| crystal | space group | case | lab value | theory | remark | volume per atom [Å^3/atom] |
|---|---|---|---|---|---|---|
| MnCo4Ga3 | R-3m | - | - | HSE06 | doubtful: the run may have ended in a false, metastable or unconverged electronic or spin state | 13.4 |
| tetragonal WVSi$_2$ | P4mm | - | - | r2SCAN | - | 13.4 |
| tetragonal BaAuIn$_2$Si | I4mm | - | - | WC | - | 24.6 |
| B1 CaSe | - | - | - | LDA | - | 24.3 |
| ZrWS2Te2 | P3m1 | at 4 GPa | - | r2SCAN+rVV10 | - | 22.1 |
| L12 Pt$_3$In | - | - | volume 15.86 Å³/atom (diffraction) | SCAN | - | 15.7 |
| K2NaLuF6 | I4/m | - | - | SevenNet-0+D3(BJ) (machine-learned potential) | - | 16.1 |
| MgCd5S6 | Cm | -1.2% biaxial strain in the (010) plane | - | PBEsol | - | 24.0 |
| monoclinic CaSbO$_2$Cl | P2$_1$/m | -1% (001) biaxial strain | - | PET-MAD-S 1.6 (machine-learned potential) | - | 18.9 |
| In4As2PSb | I-4 | +2% biaxial strain in the (001) plane | - | r2SCAN+D4 | - | 29.5 |
| zincblende GaP | - | - | volume 20.24 Å³/atom (diffraction) | GFN1-xTB (tight binding) | - | 22.5 |
| monoclinic Rb$_2$Zn$_2$OSe$_2$ | C2/m | -2% strain applied along the [100] axis | - | r2SCAN | - | 23.8 |
| RuRh2 | P-3m1 | - | - | LDA | - | 13.2 |
| InGaNAs | Pmc21 | - | - | PET-OMat-S (machine-learned potential) | - | 19.4 |
| cubic ZnO | F$\bar{4}$3m | -2.4% strain applied along the [110] axis | unstrained ZnO (P63mc): volume 11.90 Å³/atom (293 K, diffraction) | Tersoff (force field) | - | 11.7 |
| Pb2CdSSe2 | Imm2 | - | - | PBEsol | - | 25.4 |
| orthorhombic HfGaAl | Imma | - | - | LDA | - | 16.0 |
| rhombohedral ordered Ga$_{0.5}$Al$_{0.5}$BN$_2$ | R3m | +1% (0001) biaxial strain | - | r2SCAN | - | 8.5 |
| rhombohedral ordered Cs$_{0.5}$K$_{1.5}$Pb$_2$O$_3$ | R3 | - | - | r2SCAN | - | 23.2 |
| orthorhombic Cs$_2$CdSe$_2$ | Ibam | - | - | r2SCAN | - | 39.1 |
| tetragonal InB$_3$N$_4$ | P$\bar{4}$m2 | - | - | HSE06 | - | 7.7 |
| hexagonal WMo$_2$Se$_2$Te$_4$ | P$\bar{6}$m2 | - | - | rVV10 | - | 25.4 |
| NbOClBr2 | C2 | - | - | rVV10 | - | 25.1 |
| trigonal Ba$_2$TeH$_2$ | P$\bar{3}$m1 | under an applied pressure of 8 GPa | - | LDA | - | 23.6 |
| Mg2Si2PSbAs2 | C2 | +3% biaxial strain in the (001) plane | - | vdW-DF3-opt1 | - | 25.0 |
| zincblende InN | - | -1.6% (001) biaxial strain | unstrained InN (P63mc): volume 15.39 Å³/atom (diffraction) | PET-OMat-S+D3(BJ) (machine-learned potential) | - | 15.6 |
| rhombohedral ordered In$_{0.5}$Al$_{0.5}$P$_{0.5}$Sb$_{0.5}$ | R3m | +2.4% strain applied along the [1$\bar{1}$00] axis | - | r2SCAN | - | 27.8 |
| TiNb2CN2 | I4/mmm | - | - | r2SCAN | - | 10.6 |
| orthorhombic Hf$_3$V$_2$In | Cmmm | - | - | HSE06 | - | 19.9 |
| orthorhombic Pb$_3$S$_4$ | Pbam | - | - | r2SCAN | - | 27.1 |
| orthorhombic In$_3$SbTe$_2$ | Immm | under an applied pressure of 1.5 GPa | - | PBEsol | - | 27.7 |
| LuCo2B2 | Fddd | - | - | r2SCAN | - | 11.5 |